Measurements on BaSe (Fm-3m) find a band gap of 3.42 eV (NaCl structure, 2 K, indirect, X-Gamma). At the N12-SX level, B1 BaSe shows a calculated E_gap of 2.9 eV.
At the GGA-PBEsol level, Ag1 Cu1 Ge1 Pb1 S3 Se1 in P1, #1 (remark: doubtful) shows an electron effective mass of 0.43 m_0.
According to GW (G₀W₀@PBE), Cs1 H1 O1 in Cmc2_1, #36 ((001) plane strained biaxially by +3%, remaining dimensions unchanged) has a calculated E_gap of 5.7 eV.
At the r²SCAN level, Mo2 O4 Sr1 in I4_1/amd, #141 shows a net spin moment of 0.0 μ_B/atom.
According to GGA-PBEsol, Ga2 Sb1 Se1 Te3 in Cm, #8 has a calculated E_gap of 0.0 eV.
According to r²SCAN, Co2 Eu1 P2 in I4/mmm, #139 (remark: doubtful: it relaxed to a cell whose proportions differ from the given one's by over 8%) has a lowest zone-center optical phonon frequency (negative if imaginary) of 106.4 cm^-1.
According to HSE, As1 Ga4 N2 Sb1 in Pmm2, #25 (remark: without LO-TO splitting) has a highest phonon wavenumber at q = 0 (without LO–TO splitting) of 652 cm^-1.
As measured, unstrained S1 V1 (Pnma) has a volume of 14.11 Å³/atom (diffraction). At the CHGNet 0.3.0 (machine-learned potential) level, S1 V1 in Pnma, #62 (ε_biax = +0.5% in the (001) plane) shows an atomic volume of 14 Å^3/atom.
At the GGA-PBEsol level, Nb1 Ru3 in R-3m, #166 shows an atomic volume of 14 Å^3/atom.
At the vdW-DF-cx level, ordered LaSc2In0.5Ga2.5 in I4/mmm, #139 shows an electronic DOS in a window of about ±0.4 eV centered on the Fermi energy of 0.628 states/eV per atom.
At the GGA-PBEsol level, Ca3 Mg1 O4 in Pmmm, #47 shows a formation enthalpy of -2.9 eV atom⁻¹.
According to r²SCAN, Hf1 P2 Sc1 in R-3m, #166 has a phonon contribution to the basal-plane electrical resistivity at 300 K of 16.86 μΩ-cm, an e-ph resistivity at 300 K (I ∥ c) of 17.88 μΩ-cm, an EPC constant λ of 0.382 and an electron MFP at 300 K of 7.757 nm.
According to rVV10, TlCl2Br in Cm (at 1.5 GPa) has an atomic volume of 28 Å^3/atom.
According to MACE-MPA-0 (machine-learned potential), Zr3PdPtNiAl3 in P-6 has a lowest zone-center optical phonon frequency (negative if imaginary) of 99.85 cm^-1.
According to SCAN, Ga1 In3 N2 P1 Sb1 in Cm, #8 (remark: doubtful: it includes the strain energy of another functional's geometry) has a formation enthalpy of 0.0 eV atom⁻¹.
According to MS0, CsRbH2I4 in I422 has a formation enthalpy of -0.9 eV atom⁻¹.
According to GGA-PBEsol, Ge2 V1 in Fddd, #70 has an electronic DOS in a window of about ±0.2 eV centered on the Fermi energy of 0.735 states/eV per atom.
According to r²SCAN+SOC, Hf1 Mn1 Sc2 in P4/mmm, #123 has a net spin moment of 0.7 μ_B/atom.
At the GGA-PBEsol level, Al3As2Sb in I-4m2 shows a formation enthalpy of -0.3 eV atom⁻¹.
According to r²SCAN, MgZn2S2Te in P3m1 (on the lattice of CdZn2S2Te) has an average distance from each atom to its closest neighbor of 2.456 Å and a ⟨d⟩ from the Mg site to its 4 NNs of 2.493 Å.
At the PBEsol+DMFT level, H-phase Ti2AlC shows a largest screened d-shell local moment in the paramagnetic phase of 0.099 Bohr magnetons, a largest instantaneous d-shell magnetic moment of 1.554 Bohr magnetons and an effective mass enhancement of 1.102.
In experiments on WS2 (P63/mmc), the smallest direct gap is 2.0 eV (300 K, A exciton transition energy, exciton binding not added). According to vdW-DF-cx, 2H-WS2 has a calculated lowest direct bandgap of 1.769 eV.
At the GGA-PBEsol level, B1 Cr2 In1 in P6_3/mmc, #194 (remark: without LO-TO splitting) shows a highest phonon wavenumber at q = 0 (without LO–TO splitting) of 715 cm^-1.
At the PET-OMAD-S+D3(BJ) (machine-learned potential) level, I6 Li2 Zr1 in R-3, #148 shows a lowest zone-center optical phonon frequency (negative if imaginary) of 55.87 cm^-1.
Measurements on Sc2Se3 (Fddd) find a band gap of 2.13 eV. According to GGA-PBEsol, Sc2Se3 in C2/c has a calculated lowest direct bandgap of 0.667 eV.
At the optB88-vdW level, Hf2 Pd1 W1 in Cmmm, #65 shows a calculated E_gap of 0.0 eV.
At the DFT-LDA level, open-framework Si (Si24) in Cmcm (+1% biaxial strain in the (010) plane) shows a lowest zone-center optical phonon frequency (negative if imaginary) of 57.15 cm^-1.
According to HSE, Cs5H4F in C2/m has a calculated E_gap of 3.6 eV.
At the HSE level, At3 Ga2 in I4_1/amd, #141 (remark: doubtful: the k-mesh, or the interpolation on it, may be too coarse) shows an electronic DOS in a window of about ±0.2 eV centered on the Fermi energy of 0.105 states/eV per atom.
According to r²SCAN, Cd1 Zn2 Zr1 in P4/mmm, #123 has a lowest zone-center optical phonon frequency (negative if imaginary) of 89.24 cm^-1.
At the PET-OMat-S+D3(BJ) (machine-learned potential) level, In1 N8 Sc6 Y1 in R3m, #160 shows a single-crystal elastic constant C44 of 127.0 GPa, a ν_VRH of 0.215, a polycrystalline longitudinal sound velocity of 8.542 km/s, a S-wave velocity of the polycrystalline material of 5.147 km/s and a ΘD (elastic) of 744.4 K.
According to PET-OMat-S (machine-learned potential), HfTiPt2W2 in Imm2 has a bulk elastic modulus of 207 GPa.